DFT results

LDA run on trigonal Al2AsBi [P3m1] finished: Voigt–Reuss–Hill shear modulus = 27.25 GPa, polycrystalline Young's modulus (Hill) = 70.41 GPa, C11 = 95.05 GPa, C12 = 42.46 GPa, C13 = 29.00 GPa, C33 = 116.4 GPa
rev-vdW-DF2 run on hexagonal BP [P-6m2] finished: Voigt–Reuss–Hill shear modulus = 46.50 GPa, polycrystalline Young's modulus (Hill) = 114.4 GPa, C11 = 403.5 GPa, C12 = 111.2 GPa, C13 = -0.96 GPa [experimental value: BP (F-43m): shear modulus 157 GPa (polycrystal, derived from nanoindentation modulus and X-ray bulk modulus), Young's modulus 324 GPa]